Calculated properties

MoPt3 (No. 139), (100)-oriented surface, 3.9 Å slab by hybrid DFT (HSE06) (remark: doubtful) -> WF 5.59 eV
AgAsO3 (No. 148), (11-20)-oriented surface, 9.8 Å slab by DFT (PBEsol) -> ionisation energy 6.31 eV
Ca2Ag7Al3 (No. 10), neutral antisite silver on the aluminum sublattice (Ag_Al) (next to 7 Ag and 1 Al), supercell size: 24 atoms, reference: pure elements by DFT (r2SCAN) -> E_form 0.45 eV
La3As2S (No. 71) by hybrid DFT (HSE06) (remark: doubtful: it includes the strain energy of another functional's geometry) -> E_f -2.04 eV per atom
Ni2AuAgSn4 (No. 12) by MACE-MPA-0 (machine-learned potential) -> volume per atom 20.5 Å³ per atom
La7Rh3 (No. 186), iridium incorporated on the rhodium sublattice (Ir_Rh), site fraction 1/12 by DFT (r2SCAN) -> calculated energy of the lowest unoccupied state relative to the highest occupied state 0.000 eV
ScTaRuIr (No. 216), zirconium incorporated on the tantalum sublattice (Zr_Ta), site fraction 1/8 by DFT (r2SCAN) -> lattice parameter a 6.374 Å, mean dopant-site bond length (CN = 8) 2.811 Å, change in cell volume per atom 0.737 %
Mg2Sc2Zr, (001)-oriented film, roughly 11 angstroms thick, using the ordered phase's crystallographic axes, outermost magnesium atoms replaced by mercury by vdW-DF-cx -> WF 2.29 eV
BaSrCdPBi (Cmc21), (010) surface, 17.0 Å film by hybrid DFT (HSE06) -> ionisation energy 2.37 eV
PbCdSn2Te4 (No. 12) by DFT (r2SCAN) (remark: doubtful: the gap is so narrow that the bands may be crossed or inverted) -> calculated bandgap energy 0.09 eV
Mg2SeTe (I-42d) by r2SCAN+D4 -> calculated bandgap energy 3.06 eV
LaTlSeTe (No. 160), (11-20)-oriented surface, 8.9 Å slab by rSCAN -> ionisation energy 4.76 eV
4H-SiC, tungsten incorporated on the silicon sublattice (W_Si) (site 1 of 2), site fraction 1/16 by r2SCAN+rVV10 -> total spin magnetic moment of the cell 2 Bohr magnetons, largest atomic spin magnetic moment 0.903 Bohr magnetons
Zr2Ti2CuAg (No. 6) by DFT (LDA) -> mean density of states in a window of roughly ±0.4 eV centred on EF 0.904 states/eV per atom
clinopyroxene MgGeO3 (No. 15), cadmium incorporated on the magnesium sublattice (Cd_Mg) (site 1 of 2), site fraction 1/8 by GW (G₀W₀@PBEsol) -> calculated largest spacing between adjacent energy levels near the Fermi level 4.735 eV, calculated energy of the lowest unoccupied state relative to the highest occupied state 4.735 eV [experiment: undoped MgGeO3 (Pbca): optical gap = 5.68 eV (polycrystal, 295 K, diffuse reflectance)]
TiIrSi (No. 62), neutral titanium monovacancy (V_Ti), 24 atoms per supercell by DFT (r2SCAN) -> average nearest-neighbor outward relaxation at the defect site -0.038 Å, largest host-atom relaxation distance 0.223 Å